DFT results

When ceria (CeO2) (Fm-3m) is calculated with DFT-LDA, the calculated width of the largest electronic gap close to EF is 1.982 eV and the calculated energy separation between the highest filled and lowest empty states is 1.982 eV. As measured, it has a band gap of 3.23 eV (fluorite, diffuse reflectance).

We ran r2SCAN meta-GGA on a Sb-for-Si substitution (site 3 of 4) in SiC (Cm) (1 in 16) and found that its calculated width of the largest electronic gap close to EF is 1.089 eV and its calculated energy separation between the highest filled and lowest empty states is 0.573 eV. As measured, undoped SiC (6H, P63mc) has a band gap of 2.9 eV (300 K, indirect).

When LiAuO (Cmme) is calculated with vdW-DF-cx, the calculated width of the largest electronic gap close to EF is 1.215 eV and the calculated energy separation between the highest filled and lowest empty states is 1.215 eV.

When a Br-for-Se substitution (next to 1 Mg and 3 Zn) in ordered Mg0.5Zn0.5Se (P3m1) (under -0.8% of biaxial strain in the (0001) plane, 1 in 18) is calculated with HSE06 hybrid DFT, the calculated width of the largest electronic gap close to EF is 2.458 eV, the calculated energy separation between the highest filled and lowest empty states is 0.000 eV and the maximum spin magnetic moment on a single atom is 0.038 μ_B.

We ran rSCAN on a Ti-for-vanadium substitution in VCoSi (F-43m) (25% Ti) and found that its calculated width of the largest electronic gap close to EF is 0.649 eV and its calculated energy separation between the highest filled and lowest empty states is 0.000 eV.

When a neutral missing N atom (site 1 of 2) in β-Ge3N4 (P6_3/m) (28-atom cell) is calculated with DFT (PBE), the calculated width of the largest electronic gap close to EF is 1.215 eV and the calculated energy separation between the highest filled and lowest empty states is 0.000 eV.

When rhombohedral NaAsF6 (R-3) is calculated with WC, the calculated width of the largest electronic gap close to EF is 5.146 eV and the calculated energy separation between the highest filled and lowest empty states is 5.146 eV.

We ran HSE06@PBE on a neutral missing S atom (site 1 of 2) in ordered In0.75Ga0.25Se0.5S0.5 (P3m1) (32-atom cell) (remark: doubtful) and found that its calculated width of the largest electronic gap close to EF is 0.918 eV.

We ran DFT (PBEsol) on a Hg-for-Al substitution (site 4 of 5) in ordered In0.375Al0.625P (Cm) (1 in 10) and found that its calculated width of the largest electronic gap close to EF is 1.129 eV and its calculated energy separation between the highest filled and lowest empty states is 0.000 eV.

We ran r2SCAN meta-GGA on ordered Ga0.6Al0.4P0.6As0.4 (Cm) and found that its calculated width of the largest electronic gap close to EF is 1.770 eV and its calculated energy separation between the highest filled and lowest empty states is 1.770 eV.

We ran DFT (PBEsol) on ordered W0.8Mo0.2SSe (Cm) and found that its calculated width of the largest electronic gap close to EF is 0.821 eV and its calculated energy separation between the highest filled and lowest empty states is 0.821 eV.

When PbSi4C5 (I-4) is calculated with mBJ, the calculated width of the largest electronic gap close to EF is 2.789 eV and the calculated energy separation between the highest filled and lowest empty states is 2.789 eV.